How well do first-principles methods describe YbPdSb (F-43m)?

Lattice constant a: calculated: r2SCAN 6.574 Å | measured: 6.462 Å (MgAgAs type)
Volume: calculated: HISS 24.37 Å³/atom; r2SCAN+rVV10 23.26 Å³/atom; LAK 24.88 Å³/atom; SevenNet-l3i5 (machine-learned potential) 24.26 Å³/atom; HSE06 24.38 Å³/atom; PBEsol 23.03 Å³/atom; r2SCAN 23.63 Å³/atom | measured: 22.42 Å³/atom (diffraction); 22.58 Å³/atom (diffraction)